Simulation summary

acetonitrile (C2H3N) (P21/c, monoclinic), at 1.5 gigapascals / HSE06+D3(BJ) (remark: without LO-TO splitting) / highest-frequency Γ mode without LO–TO splitting 3171 1/cm; vs experimental value: C2H3N (P21/c) at ambient pressure: highest zone-centre phonon = 3000 cm⁻¹ (81 K, infrared transmission)
Co2Pt7 (Fmmm) / EAM (force field) (remark: without LO-TO splitting) / highest-frequency Γ mode without LO–TO splitting 217 1/cm
Hf2AlC MAX phase (P63/mmc) / DFT-PBEsol (remark: without LO-TO splitting) / highest-frequency Γ mode without LO–TO splitting 613 1/cm
C22H18N2O2S4 (P21/c, monoclinic) / PET-OMAD-S+D3(BJ) (machine-learned potential) (remark: doubtful: it relaxed to a cell whose proportions differ from the given one's by over 8%; without LO-TO splitting) / highest-frequency Γ mode without LO–TO splitting 3100 1/cm
LuCu5 (F-43m) / PET-MAD-S 1.6 (machine-learned potential) (remark: without LO-TO splitting) / highest-frequency Γ mode without LO–TO splitting 320 1/cm
YZr2Co2 (I4/mmm) / MACE-MPA-0 (machine-learned potential) (remark: without LO-TO splitting) / highest-frequency Γ mode without LO–TO splitting 215 1/cm
Ti2CoRuGe2 (Pmc21, orthorhombic) / PET-OMat-S (machine-learned potential) (remark: without LO-TO splitting) / highest-frequency Γ mode without LO–TO splitting 309 1/cm
WCuRu3 (Cm, monoclinic) / PET-OMat-S (machine-learned potential) (remark: without LO-TO splitting) / highest-frequency Γ mode without LO–TO splitting 220 1/cm
Cu3AgPb2S4Se2 (P1, triclinic) / PET-OMat-S (machine-learned potential) (remark: without LO-TO splitting) / highest-frequency Γ mode without LO–TO splitting 306 1/cm
Lu2In2SeS5 (Cm, monoclinic) / PET-OMat-S+D3(BJ) (machine-learned potential) (remark: without LO-TO splitting) / highest-frequency Γ mode without LO–TO splitting 365 1/cm
magnesium boron nitride (Mg3BN3) (P4/mmm, tetragonal) / PET-OMat-S (machine-learned potential) (remark: without LO-TO splitting) / highest-frequency Γ mode without LO–TO splitting 1720 1/cm
HfSi5N8 (I-4, tetragonal) / DFT-PBEsol (remark: without LO-TO splitting) / highest-frequency Γ mode without LO–TO splitting 957 1/cm
Sr2YScCu4Zn4 (C2/m, monoclinic) / PET-OMat-S (machine-learned potential) (remark: without LO-TO splitting) / highest-frequency Γ mode without LO–TO splitting 201 1/cm
ReIr8 (I4/mmm, tetragonal) / DFT-PBEsol (remark: without LO-TO splitting) / highest-frequency Γ mode without LO–TO splitting 206 1/cm
Mg2Y3Sn (P-3m1, trigonal) / PET-OMat-S (machine-learned potential) (remark: without LO-TO splitting) / highest-frequency Γ mode without LO–TO splitting 224 1/cm
CoNiCu4Al4 (Cm, monoclinic) / PET-OMat-S (machine-learned potential) (remark: without LO-TO splitting) / highest-frequency Γ mode without LO–TO splitting 404 1/cm
Ni5FeCo4 (P4/mmm, tetragonal) / SevenNet-l3i5 (machine-learned potential) (remark: without LO-TO splitting) / highest-frequency Γ mode without LO–TO splitting 285 1/cm
In7PAs4Sb2 (R3m, rhombohedral) / DFT-PBEsol (remark: without LO-TO splitting) / highest-frequency Γ mode without LO–TO splitting 298 1/cm
COSe (R3m), +1.5% biaxial strain in the (10-10) plane / r2SCAN+D3(BJ) (remark: without LO-TO splitting) / highest-frequency Γ mode without LO–TO splitting 2013 1/cm
In3Ga3PAs5 (R3, rhombohedral) / MACE-MPA-0 (machine-learned potential) (remark: without LO-TO splitting) / highest-frequency Γ mode without LO–TO splitting 295 1/cm
FePtPdCu (F-43m) / DFT-PBEsol (remark: without LO-TO splitting) / highest-frequency Γ mode without LO–TO splitting 224 1/cm
NbAlW2Ru4Co8 (I4mm) / SevenNet-l3i5 (machine-learned potential) (remark: without LO-TO splitting) / highest-frequency Γ mode without LO–TO splitting 346 1/cm
MnAu3Mg (P21/m, monoclinic) / SevenNet-0 (machine-learned potential) (remark: without LO-TO splitting) / highest-frequency Γ mode without LO–TO splitting 231 1/cm
MnCrP2 (P63/mmc, hexagonal) / hybrid DFT (HSE06) (remark: doubtful; without LO-TO splitting) / highest-frequency Γ mode without LO–TO splitting 283 1/cm